LiCSO3F3 (P21/c): theory against experiment

### Volume
| source | value | notes |
|---|---|---|
| r2SCAN+rVV10 | 12.83 Å³/atom | calculated |
| measured | 13.48 Å³/atom | 173 K, diffraction |
| measured | 13.76 Å³/atom | 293 K, diffraction |